DFT results

PET-OMat-S (machine-learned potential) predicts that CoNi₄Ru₃ (Cmm2) has a Hill shear modulus of 106.4 GPa, a Hill-averaged Young's modulus of 273.4 GPa, a ν_H of 0.284, a longitudinal acoustic velocity (polycrystalline average) of 5.840 km s⁻¹, an isotropic aggregate V_S of 3.205 km s⁻¹ and a θ_D from elastic constants of 465.2 K.

r²SCAN gives BiO₂ (bismuth dioxide) (Fm-3m) an electronic DOS in a window of about ±0.4 eV centered on the Fermi energy of 0.560 states/eV per atom and a ΔE relative to the rutile structure of 88.68 meV/atom.

r2SCAN+D3(BJ) gives C5H4N2O3Te2 (P-1) an atomic volume of 13.7 Å3/atom.

sX-LDA gives H2Zn2O3 (P-3m1) an atomic volume of 8.2 Å3/atom.

PET-OMat-S+D3(BJ) (machine-learned potential) predicts that CO₂ (carbon dioxide) (P4₂/mnm) (2 GPa) has an atomic volume of 13.0 Å3/atom. Experiment gives CO2 (Pa-3) at ambient pressure a volume of 14.82 Å³/atom (150 K, diffraction).

vdW-DF-cx predicts that Sb₄Ta₂O₁₁ (P-1) has a calculated electronic band gap of 2.63 eV.

HSEsol gives C₂₈H₁₂F₄N₄O₂S₂ (P-1) (2 GPa) a calculated electronic band gap of 0.75 eV.

MS-PBEl gives Sn9Si2C (P3m1) a formation energy from the elements of 0.40 eV/atom.

r2SCAN+SOC predicts that RaMgBiH (P3m1) has a hole conductivity effective mass (directional harmonic mean) of 0.241 m_0.

rev-vdW-DF2 predicts that MnGeSe4 (P2/m) (spins alternating (010) planes) has a mass density of 5.646 g/cm^3 and an average distance from each atom to its closest neighbor of 2.478 angstrom.

r²SCAN gives CrNi3 (Pmmn) a total magnetic moment per atom of 0.48 μB/atom.

PBEsol predicts that Ce₂YMn₄Sn₄ (Immm) has an electronic DOS in a window of about ±0.4 eV centered on the Fermi energy of 1.846 states/eV per atom, a spin polarisation in the vicinity of the Fermi level of -48.04 % and a maximum local spin moment of 2.853 Bohr magnetons.

LDA (VWN) gives MgZnSiAl₂ (I4mm) (uniaxial [110] strain of +3%, laterally clamped) an electronic DOS in a window of about ±0.2 eV centered on the Fermi energy of 0.334 states/eV per atom.

HSE06+BSE gives paraelectric barium aluminate (under biaxial strain of +1.2% in the (0001) plane) a refractive index at λ = 589 nm from the Bethe–Salpeter equation of 1.788. When unstrained BaAl2O4 (P63) is measured, the refractive index is 1.683 (at 589 nm).

r²SCAN gives CoPd₄In₃ (P2/m) (under biaxial strain of +0.8% in the (001) plane) an atomic volume of 16.6 Å3/atom.

PBEsol gives tetragonal Heusler MnRh₂Sb a C12 of 145.1 GPa, a C13 of 170.4 GPa, a C33 of 290.1 GPa, a C44 of 84.50 GPa, a maximum local spin moment of 3.582 Bohr magnetons and a uniaxial magnetocrystalline anisotropy constant K_u (positive for easy axis) of -1.635 MJ/m³.

r²SCAN gives SrSnS₃ (Cmcm) a cell length a of 3.822 angstrom, a b-axis lattice constant of 12.69 angstrom, a lattice parameter c of 9.529 angstrom, a mass density of 4.347 g/cm^3 and an average distance from each atom to its closest neighbor of 2.652 angstrom.

PBEsol gives Mg2AsN3 (Cmc21) (remark: doubtful: two programs disagree under PBEsol) a formation energy from the elements of -0.56 eV/atom.

PBEsol gives Ni₂AlB₂ (Cmmm) a formation energy from the elements of -0.27 eV/atom.

MGGAC predicts that Ba₂ZnO₃ (Immm) (uniaxial [100] strain of +2%, laterally clamped) (remark: doubtful) has a hole conductivity effective mass (directional harmonic mean) of 1.706 m_0.

PET-OMat-S (machine-learned potential) gives Sc2Co2Ge3 (Cmcm) a softest optical mode frequency at q = 0 (negative if unstable) of 79.10 1/cm.

HSE06 gives MnIrCoSn (F-43m) a bulk modulus of 153 GPa.

PET-OMat-S (machine-learned potential) gives SrCd₂Pt (Cmcm) a Hill shear modulus of 21.21 GPa, a Hill-averaged Young's modulus of 55.47 GPa, a ν_H of 0.308, a longitudinal acoustic velocity (polycrystalline average) of 2.996 km s⁻¹, an isotropic aggregate V_S of 1.579 km s⁻¹ and a θ_D from elastic constants of 180.3 K.

HSE06+D3(BJ) predicts that SnV2S5Te (P3m1) (+0.5% biaxial strain in the (0001) plane) has a total magnetic moment per atom of 0.22 μB/atom.